Calculated properties

Ta<sub>4</sub>O (P2/c, monoclinic) was studied in DFT (PBEsol), where its energy of formation equals -0.8 eV/atom.
Within HSE06 hybrid DFT, LaScP<sub>2</sub>O<sub>2</sub>N<sub>4</sub> (C2/c, monoclinic) is found to have an energy of formation of -1.8 eV/atom.
Within r2SCAN+rVV10, CaSc<sub>4</sub>Se<sub>4</sub>I<sub>2</sub> (P-3m1, trigonal) is found to have a volume of 24 Å³/atom.
MgCdZn<sub>2</sub>P<sub>4</sub> (P2<sub>1</sub>, monoclinic) was studied in an optimally tuned hybrid with spin-orbit coupling, where its theoretical band gap equals 1.3 eV.
Within r2SCAN meta-GGA, Mg<sub>2</sub>SnGeN<sub>4</sub> (Pmn2<sub>1</sub>, orthorhombic) is found to have a lattice thermal conductivity along a at 300 K by the Boltzmann equation in r2SCAN of 58.93 W/(m K), a lattice thermal conductivity along b at 300 K by the Boltzmann equation in r2SCAN of 42.28 W/(m K), a lattice thermal conductivity along c at 300 K by the Boltzmann equation in r2SCAN of 55.00 W/(m K), a free path beyond which half of the heat is carried at 300 K by the Boltzmann equation in r2SCAN of 390.7 nm, a mean lattice thermal conductivity with one isotope of each element at 300 K by the Boltzmann equation in r2SCAN of 57.50 W/(m K) and a share of the heat-carrying phonons' scattering that is by four-phonon collisions at 300 K by the Boltzmann equation in r2SCAN of 2.1 %.
Within r2SCAN meta-GGA, Ca<sub>2</sub>SnGeTe<sub>4</sub> (Cm, monoclinic) is found to have a density of 5.05 g/cm³, an energy above competing phases of 27 meV/atom and a cohesive energy of 3.57 eV/atom.
Within DFT (PBEsol), a (10-11)-oriented surface of TiWN<sub>2</sub> (P6<sub>3</sub>/mmc, hexagonal) is found to have a surface energy of 1.6 J/m2.
MgGa<sub>4</sub>Se<sub>7</sub> (Imm2, orthorhombic) was studied in r2SCAN meta-GGA, where its bulk modulus equals 34 GPa.
Within strained cells' levels (r2SCAN, without spin-orbit coupling), MgCd<sub>2</sub>Sb<sub>6</sub> (F222, orthorhombic) (temperature: 600, bands: hse06, carriers: electrons, doping: 19) is found to have an electrons' deformation potential of 2.9 eV.
Within r2SCAN meta-GGA, Ca<sub>2</sub>Zr<sub>7</sub>O<sub>16</sub> (Cm, monoclinic) is found to have a net moment of 0.0 μB/atom.
TaWB (Ima2) was studied in DFT (PBEsol), where its density equals 16.35 g/cm³, its energy above competing phases equals 130 meV/atom and its states at Fermi level equals 0.25 per eV per atom.
Within r2SCAN meta-GGA, Hf<sub>13</sub>Zr<sub>4</sub>C<sub>8</sub> (P3m1, trigonal) is found to have a spin polarisation of the current, negative for the minority spin of 0.00 %, a lowest plasma frequency of any direction of 0.78 eV, a highest plasma frequency of any direction of 3.18 eV, a resistivity times mean free path of 23.9 10⁻¹⁶ Ω m², a resistivity times mean free path, along the best axis of 16.6 10⁻¹⁶ Ω m² and a resistivity times mean free path, along the worst axis of 208.1 10⁻¹⁶ Ω m².
Within r2SCAN+rVV10, Y<sub>3</sub>Au<sub>3</sub>Bi<sub>4</sub> (P3m1, trigonal) is found to have an energy of formation of -0.6 eV/atom.
Within r2SCAN meta-GGA, Pt<sub>13</sub>Ag<sub>3</sub> (P-6m2, hexagonal) is found to have a bulk modulus of 232 GPa.
Within r2SCAN meta-GGA, a (10-11)-oriented surface of hexagonal rhenium diboride (P6<sub>3</sub>/mmc, hexagonal) is found to have a surface energy of 3.9 J/m2.
Within r2SCAN meta-GGA, TaCu<sub>3</sub>Po<sub>4</sub> (Pc, monoclinic) is found to have a volume of 27 Å³/atom.
ordered Ga<sub>0.75</sub>Al<sub>0.25</sub>P (I-42m, tetragonal) was studied in HSE06 hybrid DFT (remark: with a line 83% as strong at 357 cm⁻¹), where its frequency of the strongest infrared line in HSE06 equals 431 cm⁻¹.
Within r2SCAN meta-GGA, a (0001)-oriented surface of CaLaSiI<sub>3</sub> (P3m1, trigonal) is found to have a surface energy of 0.0 J/m2.
AgScO<sub>2</sub> (P6<sub>3</sub>/mmc, hexagonal) was studied in HSE06 hybrid DFT, where its theoretical band gap equals 3.6 eV. In the lab, AgScO2 (R-3m) shows an optical gap of 3.8 eV (powder, diffuse reflectance).
Within DFT (PBEsol), CsPdTe (Pnma) is found to have a net moment of 0.0 μB/atom.
tricopper germanide (Fm-3m, cubic) was studied in r2SCAN meta-GGA, where its density equals 8.78 g/cm³, its cohesive energy equals 3.82 eV/atom and its states at Fermi level equals 0.22 per eV per atom.
Within r2SCAN meta-GGA, LaIr<sub>3</sub>B<sub>2</sub> (P6/mmm, hexagonal) is found to have an energy of formation of -0.7 eV/atom.
Within r2SCAN meta-GGA, NaNb2CS2 (P63/mmc) (spin-orbit: if heavy) is found to have a logarithmic mean energy of the phonons that couple in r2SCAN, with any correction for spin-orbit coupling of 17.9 meV, a London penetration depth without defects in r2SCAN, with any correction for spin-orbit coupling of 66 nm, a coherence length without defects in r2SCAN, with any correction for spin-orbit coupling of 178 nm, a spread of the superconducting gap over the Fermi surface in r2SCAN, with any correction for spin-orbit coupling of 25 % and a product of λ and the phonons' mean square energy in r2SCAN, with any correction for spin-orbit coupling of 346 meV².
Within r2SCAN meta-GGA, CsLiCu<sub>2</sub>Se<sub>3</sub> (P4<sub>2</sub>/mmc, tetragonal) is found to have a bulk modulus of 44 GPa.
Within r2SCANh, ZnMo<sub>3</sub>Te<sub>2</sub>Se<sub>2</sub> (P-1, triclinic) is found to have a net moment of 0.0 μB/atom.
Within r2SCAN+rVV10, a (01-15)-oriented surface of Cu<sub>2</sub>MgTe<sub>2</sub> (R-3m, rhombohedral) is found to have a surface energy of 0.5 J/m2.
Within r2SCAN+D4, a (11-26)-oriented surface of WMo<sub>6</sub> (R-3m, rhombohedral) is found to have a work function of 3.9 eV.
ScZr<sub>2</sub>B<sub>4</sub>N (R3m, rhombohedral) was studied in r2SCAN meta-GGA, where its bulk modulus equals 230 GPa.
Within r2SCAN meta-GGA, GaO (Pnnm) is found to have a volume of 15 Å³/atom.
Within r2SCAN meta-GGA, Ta<sub>7</sub>Ru<sub>5</sub> (P-3m1, trigonal) (remark: the magnetic order is undecided) is found to have a net moment of 0.1 μB/atom.
Within r2SCAN meta-GGA, Mg<sub>4</sub>ZrN<sub>4</sub> (P-1, triclinic) is found to have a lattice thermal conductivity along a at 300 K by the Boltzmann equation in r2SCAN of 6.65 W/(m K), a lattice thermal conductivity along b at 300 K by the Boltzmann equation in r2SCAN of 6.80 W/(m K), a lattice thermal conductivity along c at 300 K by the Boltzmann equation in r2SCAN of 6.25 W/(m K), a free path beyond which half of the heat is carried at 300 K by the Boltzmann equation in r2SCAN of 50.0 nm, a mean lattice thermal conductivity with one isotope of each element at 300 K by the Boltzmann equation in r2SCAN of 6.85 W/(m K) and a share of the heat-carrying phonons' scattering that is by four-phonon collisions at 300 K by the Boltzmann equation in r2SCAN of 12.7 %.
Ca<sub>2</sub>In<sub>2</sub>O<sub>5</sub> (Cmcm, orthorhombic) was studied in HSE06 hybrid DFT, where its net moment equals 0.0 μB/atom.